Simulation summary

Compound; Space group; Theory; Remark; Result; experiment
orthorhombic arsenic pentoxide; -; r2SCAN+rVV10; -; "lattice thermal conductivity κ_a at 300 K from r2SCAN BTE calculations 9.44 W m-1 K-1; lattice contribution to the thermal conductivity along b at 300 K (Boltzmann transport, r2SCAN meta-GGA) 2.43 W m-1 K-1; r2SCAN BTE lattice thermal conductivity along c at 300 K 3.32 W m-1 K-1; r2SCAN BTE mean free path Λ_50 at 50% thermal conductivity accumulation at 300 K 21.2 nm; average LTC at 300 K excluding isotope scattering, from r2SCAN Boltzmann transport calculations 5.09 W m-1 K-1; Γ_4ph/Γ_total of heat-carrying phonons at 300 K (r2SCAN, BTE) 15.2 %"; -
S1 Se1 Si1; P21/c; r2SCAN+D4; -; "lattice thermal conductivity κ_a at 300 K from r2SCAN BTE calculations 1.28 W m-1 K-1; lattice contribution to the thermal conductivity along b at 300 K (Boltzmann transport, r2SCAN meta-GGA) 3.54 W m-1 K-1; r2SCAN BTE lattice thermal conductivity along c at 300 K 6.79 W m-1 K-1; Γ_4ph/Γ_total of heat-carrying phonons at 300 K (r2SCAN, BTE) 11.0 %; r2SCAN BTE mean free path Λ_50 at 50% thermal conductivity accumulation at 300 K 29.8 nm; average LTC at 300 K excluding isotope scattering, from r2SCAN Boltzmann transport calculations 3.95 W m-1 K-1"; -
Mg2ZnTe3; Cc; r2SCAN; -; "lattice thermal conductivity κ_a at 300 K from r2SCAN BTE calculations 11.11 W m-1 K-1; lattice contribution to the thermal conductivity along b at 300 K (Boltzmann transport, r2SCAN meta-GGA) 10.25 W m-1 K-1; r2SCAN BTE lattice thermal conductivity along c at 300 K 11.17 W m-1 K-1; r2SCAN BTE mean free path Λ_50 at 50% thermal conductivity accumulation at 300 K 265.7 nm; average LTC at 300 K excluding isotope scattering, from r2SCAN Boltzmann transport calculations 11.08 W m-1 K-1; Γ_4ph/Γ_total of heat-carrying phonons at 300 K (r2SCAN, BTE) 16.3 %"; -
Ga1 Gd3 O1; Pm-3m; r2SCAN; "without scattering by electrons or spins; metallic, and in good metals electrons carry most of the heat; the lattice part leaves out scattering by electrons, so may be too high"; "lattice thermal conductivity κ_a at 300 K from r2SCAN BTE calculations 4.01 W m-1 K-1; lattice contribution to the thermal conductivity along b at 300 K (Boltzmann transport, r2SCAN meta-GGA) 4.01 W m-1 K-1; r2SCAN BTE lattice thermal conductivity along c at 300 K 4.01 W m-1 K-1; average LTC at 300 K excluding isotope scattering, from r2SCAN Boltzmann transport calculations 4.06 W m-1 K-1; maximum directional lattice thermal conductivity at 300 K from the Boltzmann transport equation with r2SCAN 4.01 W m-1 K-1"; -
LiNdCl4; I41/a; r2SCAN+rVV10; -; "lattice thermal conductivity κ_a at 300 K from r2SCAN BTE calculations 1.52 W m-1 K-1; lattice contribution to the thermal conductivity along b at 300 K (Boltzmann transport, r2SCAN meta-GGA) 1.52 W m-1 K-1; r2SCAN BTE lattice thermal conductivity along c at 300 K 1.88 W m-1 K-1; r2SCAN BTE mean free path Λ_50 at 50% thermal conductivity accumulation at 300 K 24.4 nm; average LTC at 300 K excluding isotope scattering, from r2SCAN Boltzmann transport calculations 1.65 W m-1 K-1; Γ_4ph/Γ_total of heat-carrying phonons at 300 K (r2SCAN, BTE) 11.0 %"; -
ordered InSb0.75P0.25; P-43m; r2SCAN+rVV10; -; "lattice thermal conductivity κ_a at 300 K from r2SCAN BTE calculations 10.31 W m-1 K-1; lattice contribution to the thermal conductivity along b at 300 K (Boltzmann transport, r2SCAN meta-GGA) 10.31 W m-1 K-1; r2SCAN BTE lattice thermal conductivity along c at 300 K 10.31 W m-1 K-1; r2SCAN BTE mean free path Λ_50 at 50% thermal conductivity accumulation at 300 K 241.8 nm; average LTC at 300 K excluding isotope scattering, from r2SCAN Boltzmann transport calculations 10.34 W m-1 K-1; Γ_4ph/Γ_total of heat-carrying phonons at 300 K (r2SCAN, BTE) 20.2 %"; -
Ag2 Cd1 Sn1 Te4; I-42m; r2SCAN+rVV10; -; "lattice thermal conductivity κ_a at 300 K from r2SCAN BTE calculations 1.00 W m-1 K-1; lattice contribution to the thermal conductivity along b at 300 K (Boltzmann transport, r2SCAN meta-GGA) 1.00 W m-1 K-1; r2SCAN BTE lattice thermal conductivity along c at 300 K 0.83 W m-1 K-1; r2SCAN BTE mean free path Λ_50 at 50% thermal conductivity accumulation at 300 K 18.2 nm; average LTC at 300 K excluding isotope scattering, from r2SCAN Boltzmann transport calculations 0.95 W m-1 K-1; Γ_4ph/Γ_total of heat-carrying phonons at 300 K (r2SCAN, BTE) 36.0 %"; -
Bi1 Ga2 Sb1; I-42d; r2SCAN+rVV10; without scattering by electrons; "lattice thermal conductivity κ_a at 300 K from r2SCAN BTE calculations 14.30 W m-1 K-1; lattice contribution to the thermal conductivity along b at 300 K (Boltzmann transport, r2SCAN meta-GGA) 14.30 W m-1 K-1; r2SCAN BTE lattice thermal conductivity along c at 300 K 12.31 W m-1 K-1; average LTC at 300 K excluding isotope scattering, from r2SCAN Boltzmann transport calculations 13.78 W m-1 K-1; maximum directional lattice thermal conductivity at 300 K from the Boltzmann transport equation with r2SCAN 14.30 W m-1 K-1"; -
wurtzite gallium phosphide; -; r2SCAN; -; "lattice thermal conductivity κ_a at 300 K from r2SCAN BTE calculations 111.19 W m-1 K-1; lattice contribution to the thermal conductivity along b at 300 K (Boltzmann transport, r2SCAN meta-GGA) 111.19 W m-1 K-1; r2SCAN BTE lattice thermal conductivity along c at 300 K 103.86 W m-1 K-1; r2SCAN BTE mean free path Λ_50 at 50% thermal conductivity accumulation at 300 K 1081.2 nm; average LTC at 300 K excluding isotope scattering, from r2SCAN Boltzmann transport calculations 119.81 W m-1 K-1; Γ_4ph/Γ_total of heat-carrying phonons at 300 K (r2SCAN, BTE) 18.9 %"; "GaP (F-43m): thermal conductivity 110 W/(m K) (300 K); GaP (cubic, F-43m): thermal conductivity 77 W/(m K) (300 K)"
Zn3TeSe2; Cc; r2SCAN+rVV10; -; "lattice thermal conductivity κ_a at 300 K from r2SCAN BTE calculations 11.70 W m-1 K-1; lattice contribution to the thermal conductivity along b at 300 K (Boltzmann transport, r2SCAN meta-GGA) 10.34 W m-1 K-1; r2SCAN BTE lattice thermal conductivity along c at 300 K 11.75 W m-1 K-1; r2SCAN BTE mean free path Λ_50 at 50% thermal conductivity accumulation at 300 K 137.1 nm; average LTC at 300 K excluding isotope scattering, from r2SCAN Boltzmann transport calculations 11.60 W m-1 K-1; Γ_4ph/Γ_total of heat-carrying phonons at 300 K (r2SCAN, BTE) 15.0 %"; -
Lu1 Mo1 O4; C2/c; r2SCAN; without scattering by spins; "lattice thermal conductivity κ_a at 300 K from r2SCAN BTE calculations 5.36 W m-1 K-1; lattice contribution to the thermal conductivity along b at 300 K (Boltzmann transport, r2SCAN meta-GGA) 4.57 W m-1 K-1; r2SCAN BTE lattice thermal conductivity along c at 300 K 5.58 W m-1 K-1; average LTC at 300 K excluding isotope scattering, from r2SCAN Boltzmann transport calculations 5.27 W m-1 K-1; maximum directional lattice thermal conductivity at 300 K from the Boltzmann transport equation with r2SCAN 5.80 W m-1 K-1"; -
Ca2Ni3O8; C2/m; r2SCAN+rVV10; -; "lattice thermal conductivity κ_a at 300 K from r2SCAN BTE calculations 15.47 W m-1 K-1; lattice contribution to the thermal conductivity along b at 300 K (Boltzmann transport, r2SCAN meta-GGA) 21.28 W m-1 K-1; r2SCAN BTE lattice thermal conductivity along c at 300 K 23.65 W m-1 K-1; r2SCAN BTE mean free path Λ_50 at 50% thermal conductivity accumulation at 300 K 72.6 nm; average LTC at 300 K excluding isotope scattering, from r2SCAN Boltzmann transport calculations 20.48 W m-1 K-1; Γ_4ph/Γ_total of heat-carrying phonons at 300 K (r2SCAN, BTE) 2.3 %"; -
Li2 Se4 Sn1 Zn1; Pc; r2SCAN+rVV10; -; "lattice thermal conductivity κ_a at 300 K from r2SCAN BTE calculations 5.28 W m-1 K-1; lattice contribution to the thermal conductivity along b at 300 K (Boltzmann transport, r2SCAN meta-GGA) 4.60 W m-1 K-1; r2SCAN BTE lattice thermal conductivity along c at 300 K 4.83 W m-1 K-1; r2SCAN BTE mean free path Λ_50 at 50% thermal conductivity accumulation at 300 K 92.5 nm; average LTC at 300 K excluding isotope scattering, from r2SCAN Boltzmann transport calculations 4.86 W m-1 K-1; Γ_4ph/Γ_total of heat-carrying phonons at 300 K (r2SCAN, BTE) 15.2 %"; -
hexagonal gallium telluride; P63/mmc; r2SCAN+rVV10; -; "lattice thermal conductivity κ_a at 300 K from r2SCAN BTE calculations 17.81 W m-1 K-1; lattice contribution to the thermal conductivity along b at 300 K (Boltzmann transport, r2SCAN meta-GGA) 17.81 W m-1 K-1; r2SCAN BTE lattice thermal conductivity along c at 300 K 1.73 W m-1 K-1; r2SCAN BTE mean free path Λ_50 at 50% thermal conductivity accumulation at 300 K 130.0 nm; average LTC at 300 K excluding isotope scattering, from r2SCAN Boltzmann transport calculations 13.10 W m-1 K-1; Γ_4ph/Γ_total of heat-carrying phonons at 300 K (r2SCAN, BTE) 13.4 %"; GaTe (C2/m): thermal conductivity 8 W/(m K) (single crystal, 300 K, laser flash)
ordered Ga0.125Al0.875P; F-43m; r2SCAN+rVV10; -; "lattice thermal conductivity κ_a at 300 K from r2SCAN BTE calculations 56.56 W m-1 K-1; lattice contribution to the thermal conductivity along b at 300 K (Boltzmann transport, r2SCAN meta-GGA) 56.56 W m-1 K-1; r2SCAN BTE lattice thermal conductivity along c at 300 K 56.56 W m-1 K-1; r2SCAN BTE mean free path Λ_50 at 50% thermal conductivity accumulation at 300 K 286.5 nm; average LTC at 300 K excluding isotope scattering, from r2SCAN Boltzmann transport calculations 57.54 W m-1 K-1; Γ_4ph/Γ_total of heat-carrying phonons at 300 K (r2SCAN, BTE) 6.5 %"; -
Mo1 O6 Rb1 Sb1; Ima2; r2SCAN; -; "lattice thermal conductivity κ_a at 300 K from r2SCAN BTE calculations 2.37 W m-1 K-1; lattice contribution to the thermal conductivity along b at 300 K (Boltzmann transport, r2SCAN meta-GGA) 1.98 W m-1 K-1; r2SCAN BTE lattice thermal conductivity along c at 300 K 1.63 W m-1 K-1; r2SCAN BTE mean free path Λ_50 at 50% thermal conductivity accumulation at 300 K 3.4 nm; average LTC at 300 K excluding isotope scattering, from r2SCAN Boltzmann transport calculations 2.00 W m-1 K-1; Γ_4ph/Γ_total of heat-carrying phonons at 300 K (r2SCAN, BTE) 13.0 %"; -